{"formula": "LiFeBr₄", "sg": "I-4, no. 82", "case": "keeping the LiFeCl₄ lattice", "xc": "HSE", "remark": "doubtful: it relaxed to a cell whose proportions differ from the given one's by over 8%", "largest atomic spin magnetic moment [Bohr magnetons]": 4.003}
{"formula": "TiV2MoO6", "sg": "R3", "case": "-1.2% biaxial strain in the (11-20) plane", "xc": "r²SCAN", "remark": "doubtful: the cells may be in different spin or electronic states, so their differences needn't come from the stated change", "largest atomic spin magnetic moment [Bohr magnetons]": 1.850, "E_strain [meV/atom]": 3.170}
{"formula": "NiFeS₂", "sg": "P-4m2, no. 115", "xc": "HISS", "largest atomic spin magnetic moment [Bohr magnetons]": 3.594}
{"formula": "MoN2F4", "sg": "P-1", "xc": "PBEsol+SOC", "largest atomic spin magnetic moment [Bohr magnetons]": 1.696, "highest atom-resolved orbital moment m_L in absolute value [Bohr magnetons]": 0.182}
{"formula": "CoCu₂SiSe₄", "sg": "I-42m, no. 121", "xc": "r2SCAN+rVV10", "remark": "not the ground state", "largest atomic spin magnetic moment [Bohr magnetons]": 2.351}
{"formula": "Sr₈CoIrAu₂", "sg": "I4/mmm, no. 139", "xc": "HSE", "remark": "doubtful", "largest atomic spin magnetic moment [Bohr magnetons]": 2.127}
{"formula": "CoPd₃", "sg": "Pm-3m, no. 221", "xc": "r²SCAN", "largest atomic spin magnetic moment [Bohr magnetons]": 2.284, "expt.": "CoPd3 (alloy, Fm-3m): ordered moment = 2 μB (for Co, neutron diffuse scattering)"}
{"formula": "Fr₂Mn₂BrCl₅", "sg": "Amm2, no. 38", "case": "uniaxial ε_[100] = +2.4%, ε_⊥ = 0", "xc": "HSE", "remark": "not the ground state", "largest atomic spin magnetic moment [Bohr magnetons]": 4.623}
{"formula": "half-Heusler GdPdSb", "xc": "WC", "largest atomic spin magnetic moment [Bohr magnetons]": 6.934}
{"formula": "HgCrF₆", "sg": "R-3, no. 148", "xc": "r²SCAN", "largest atomic spin magnetic moment [Bohr magnetons]": 1.722}
{"formula": "Ba₂SrNiO₄", "sg": "C2/c, no. 15", "xc": "SOGGA", "largest atomic spin magnetic moment [Bohr magnetons]": 1.247, "ΔE_mix vs. R-3c Ba₃NiO₄ and R-3c Sr₃NiO₄ [meV/atom]": 13.99}
{"formula": "Ba₂LaRuO₆", "sg": "P-1, no. 2", "case": "biaxially strained by +0.5% in the (100) plane", "xc": "TPSSh", "remark": "not the ground state", "largest atomic spin magnetic moment [Bohr magnetons]": 2.068, "expt.": "unstrained Ba2LaRuO6 (P-1): ordered moment = 1.96 μB (powder, for Ru, neutron diffraction)"}
{"formula": "CdNiC₂O₆", "sg": "R-3, no. 148", "case": "biaxially strained by +1% in the (0001) plane", "xc": "TASK", "largest atomic spin magnetic moment [Bohr magnetons]": 1.744}
{"formula": "monoclinic wolframite-type CuWO₄", "case": "biaxially strained by +3% in the (010) plane", "xc": "r²SCAN", "remark": "not the ground state", "largest atomic spin magnetic moment [Bohr magnetons]": 0.703, "expt.": "unstrained CuWO4 (P-1): ordered moment = 0.67 μB (for Cu)"}
{"formula": "GdAsO₄", "sg": "I4₁/amd, no. 141", "case": "+1.12% [110]/[001] shear strain", "xc": "GGA-PBEsol", "largest atomic spin magnetic moment [Bohr magnetons]": 6.881, "E_strain [meV/atom]": 0.289, "shear stress [GPa]": 0.614}
{"formula": "wolframite-type NiMoO₄", "case": "uniaxial strain ε = +1.2% along [100]", "xc": "r2SCAN+rVV10", "remark": "not the ground state", "largest atomic spin magnetic moment [Bohr magnetons]": 1.673, "expt.": "unstrained NiMoO4 (C2/m): ordered moment = 1.45 μB (for Ni, 1.5 K, neutron powder diffraction)"}
{"formula": "Sc₃VO₄Br₄", "sg": "Fmm2, no. 42", "case": "at 6 gigapascals", "xc": "DD-RSH-CAM", "largest atomic spin magnetic moment [Bohr magnetons]": 1.676}
{"formula": "RuBr₃", "sg": "C2/m, no. 12", "xc": "rVV10", "largest atomic spin magnetic moment [Bohr magnetons]": 0.750, "expt.": "RuBr3 (BiI3-type honeycomb, R-3): ordered moment = 0.74 μB (for Ru, 3 K, neutron powder diffraction)"}
{"formula": "Mg₄VO₅", "sg": "I4/m, no. 87", "xc": "LDA+SOC", "remark": "not the ground state", "largest atomic spin magnetic moment [Bohr magnetons]": 2.521, "highest atom-resolved orbital moment m_L in absolute value [Bohr magnetons]": 0.042}
{"formula": "ZnCrF₆", "sg": "R-3, no. 148", "case": "uniaxial strain ε = -1.2% along [0001]", "xc": "HISS", "largest atomic spin magnetic moment [Bohr magnetons]": 1.729, "E_strain [meV/atom]": 0.384, "axial stress under uniaxial loading (tensile positive) [GPa]": -0.779}
{"formula": "CuCd₂As₂O₈", "sg": "P-1, no. 2", "xc": "TPSSh", "largest atomic spin magnetic moment [Bohr magnetons]": 0.684}
{"formula": "Mg₂EuAs₂", "sg": "P-3m1, no. 164", "case": "biaxially strained by -1.5% in the (0001) plane", "xc": "HSE", "largest atomic spin magnetic moment [Bohr magnetons]": 6.966, "E_strain [meV/atom]": 4.405, "⟨σ_∥⟩ (tension positive) [GPa]": -1.956}
{"formula": "Cs₂MoBr₅", "sg": "P4/mmm, no. 123", "xc": "r²SCAN", "remark": "not the ground state; doubtful: two programs disagree under PBEsol", "largest atomic spin magnetic moment [Bohr magnetons]": 2.382}
{"formula": "Fr₂MnI₂Cl₄", "sg": "I4/mmm, no. 139", "xc": "HSE", "remark": "doubtful: the cells may differ in a second way, such as a distortion that only some of them made, so their differences needn't come from the stated change", "largest atomic spin magnetic moment [Bohr magnetons]": 3.475}